Computed values

[optB88-vdW] MgZn3Si4N8 in P1: hole mass (harmonic mean over directions) = 1.134 m_e
[DFT (PBEsol)] L10 NiCu (remark: doubtful): density of states within about 0.4 eV of the Fermi level = 1.122 states/eV per atom
[PBE0] Si6Sn5Ge in P31m (remark: doubtful: it includes the strain energy of another functional's geometry): energy of mixing from SiGe and SiSn in the P-6m2 structure = 10.78 meV/atom
[r2SCAN+D3(BJ)] α-gallium sesquioxide (0001) surface in R-3c, 11.2 Å thick film (remark: doubtful: it includes the strain energy of another functional's geometry): surface energy = 1.73 J/m²
[PBE+D3(BJ)] BeIBr in Ima2: static dielectric constant = 4.4
[DFT (PBEsol)] CuPt-ordered InP0.5As0.5, germanium atom occupying an indium lattice site (Ge_{In}) (next to 1 As and 3 P), substituted fraction x = 1/14: lattice constant a = 4.220 Å, lattice constant c = 20.73 Å, mean distance from the doped site to its 4 nearest neighbours = 2.451 Å, change in volume per atom = -0.633 %
[DFT (r2SCAN)] PtCoFe2 (001) surface in Cmcm, 6.1 Å thick film: work function = 4.84 eV
[GFN1-xTB (tight binding)] ordered Si1.5Ge0.5C in P3m1: density of states within about 0.4 eV of the Fermi level = 0.123 states/eV per atom
[DFT (PBEsol)] Sc2CO (11-20) surface in P-6m2, 5.7 Å thick film: ionization potential = 2.96 eV
[HSE06@PBE] trigonal lithium metaniobate: theoretical band gap = 5.45 eV [measured: optical gap = 3.8 eV (single crystal, approximate, absorption edge at 330 nm)]
[PET-OMAD-S (machine-learned potential)] Ti2CN in R-3m, hafnium atom occupying a titanium lattice site (Hf_{Ti}), substituted fraction x = 1/14: substitution energy = 0.21 eV
[DFT (PBE)] VWS4 in P-6m2: density of states within about 0.4 eV of the Fermi level = 0.260 states/eV per atom, spin polarisation near the Fermi level = -24.31 %, largest spin moment on one atom = 0.965 μB
[LDA (VWN)] ordered PbS0.5Se0.5 (11-20) surface in R-3m, 8.5 Å thick film (remark: doubtful: it includes the strain energy of another functional's geometry): surface energy = 0.44 J/m²
[DFT (PBEsol)] ordered Mg0.2Zn0.8O (100) surface in I-4, 7.2 Å thick film: surface energy = 1.76 J/m²
[DFT (PBEsol)] NbLaBa2O6 (010) surface in C2/m, 9.1 Å thick film: mean distance to the nearest neighbour = 2.148 Å, distance between the film's outermost nuclei = 8.522 Å, shortest distance between two atoms = 1.839 Å
[PBE+D3(BJ)] GaP (gallium monophosphide), (110) surface plane, 5.8 Å thick film: ionization potential = 5.36 eV [measured: ionisation energy = 6.01 eV ((110) face)]
[DFT (PBE)] TaN in P-62m, (10-10) surface, 15.0 Å film (remark: doubtful: it includes the strain energy of another functional's geometry): surface energy = 3.45 J/m²
[HSE06@PBE] Hf2SnSO5, sheet: theoretical band gap = 2.38 eV
[PET-OMAD-S (machine-learned potential)] Cs2AgBiBr6 (caesium silver bismuth bromide) in Fm-3m: volume = 35.0 Å³ per atom
[HSE06@PBE] Nb2O5 in Cm: theoretical band gap = 4.54 eV [measured: Nb2O5 (phase not stated): band gap = 3.4 eV (n-type)]
[r2SCAN+D3(BJ)] MoW2NbSe8 in Pmm2, chlorine atom occupying a selenium lattice site (Cl_{Se}) (site 1 of 4), substituted fraction x = 1/16: lattice constant a = 3.330 Å, lattice constant b = 12.71 Å, lattice constant c = 5.769 Å, mean distance from the doped site to its 3 nearest neighbours = 2.489 Å, change in volume per atom = -2.106 %
[DFT (r2SCAN)] TaMoSe4 in P-6m2, neutral Mo vacancy, 24-atom cell: density of states within about 0.4 eV of the Fermi level = 0.650 states/eV per atom
[DFT (r2SCAN)] D019 Ti3Ga in P63/mmc, Mn substituting for Ti, 1 in 18: substitution energy = 0.33 eV
[PBE+D3(BJ)] ordered SnS1.75Se0.25 in Cm, two-dimensional structure, 2-layer: mean distance to the nearest neighbour = 2.591 Å, height between the outermost atoms = 9.020 Å, mean spacing of the layers = 5.877 Å